We ran r2SCAN+rVV10 on Cu₇Te₄ (P-3m1, #164) and found that its volume is 19.2 Å³ per atom. In the lab, Cu7Te4 (P3m1) shows a volume of 19.49 Å³/atom (diffraction).
We ran r²SCAN on ScInN₂ (Pna2₁, #33) and found that its bulk modulus is 143 GPa.
We ran derived from AMSET without the carriers' screening of phonons (r2SCAN's bands fitted to HSE06's, with spin-orbit coupling), and from the phonons' Boltzmann equation (r2SCAN) on CdBe2Te3 (Cc) and found that its peak figure of merit with holes at 900 K for the lattice scaled from 300 K is 0.494.
When Hg₂BeTe₃ (Cmc2₁, #36) is calculated with r2SCAN+rVV10, the energy of formation is -0.25 eV per atom.
When the (111) facet of Tb₄GeSi₃ (Pmm2, #25) is calculated with r²SCAN, the surface energy is 1.15 J/m².
When AgZn2GaSe4 (I-42m) is calculated with r2SCAN's bands fitted to HSE06's (with spin-orbit coupling), the band gap of the bands used, in HSE06 with spin-orbit coupling is 1.76 eV.
We ran r²SCAN on AgCu₂PS₄ (Pmn2₁, #31) and found that its lattice thermal conductivity along a at 300 K by the Boltzmann equation in r2SCAN is 1.27 W/(m K), its lattice thermal conductivity along b at 300 K by the Boltzmann equation in r2SCAN is 1.14 W/(m K), its lattice thermal conductivity along c at 300 K by the Boltzmann equation in r2SCAN is 1.33 W/(m K), its free path beyond which half of the heat is carried at 300 K by the Boltzmann equation in r2SCAN is 67.2 nm, its mean lattice thermal conductivity with one isotope of each element at 300 K by the Boltzmann equation in r2SCAN is 1.25 W/(m K) and its share of the heat-carrying phonons' scattering that is by four-phonon collisions at 300 K by the Boltzmann equation in r2SCAN is 20.8 %.
When YCu3Se3 (R-3) is calculated with r²SCAN (remark: without LO-TO splitting), the top optical phonon is 207 cm⁻¹.
We ran r²SCAN on Hf₂MoIr (Fm-3m, #225) and found that its density is 15.34 g/cm³, its energy above competing phases is 12 meV/atom, its cohesive energy is 7.01 eV/atom and its states at Fermi level is 0.85 per eV per atom.
When Sn₂Sb₂Te₅ (P-3m1, #164) is calculated with AMSET without the carriers' screening of phonons (r2SCAN's bands fitted to HSE06's, with spin-orbit coupling), the mobility of electrons at 600 K by AMSET is 47 cm²/(V s), the Seebeck coefficient with 10¹⁹ electrons per cm³ at 600 K by AMSET is -326 μV/K, the mobility of electrons at 600 K by AMSET along the second-best axis is 69 cm²/(V s), the rate at which polar phonons scatter electrons in the pure crystal at 600 K is 56.2 per ps, the share of polar phonons in the pure crystal's scattering of electrons at 600 K is 87 % and the conductivity with 10¹⁹ electrons per cm³ at 600 K by AMSET is 79 S/cm.
We ran r2SCAN+U on Gd₃CuO₆ (Amm2, #38) and found that its lowest optical vibration at Γ is 63 cm⁻¹.
We ran r²SCAN on Au₂Cd₃In (P3m1, #156) and found that its density is 10.66 g/cm³, its energy above competing phases is 94 meV/atom, its cohesive energy is 2.21 eV/atom and its states at Fermi level is 0.32 per eV per atom.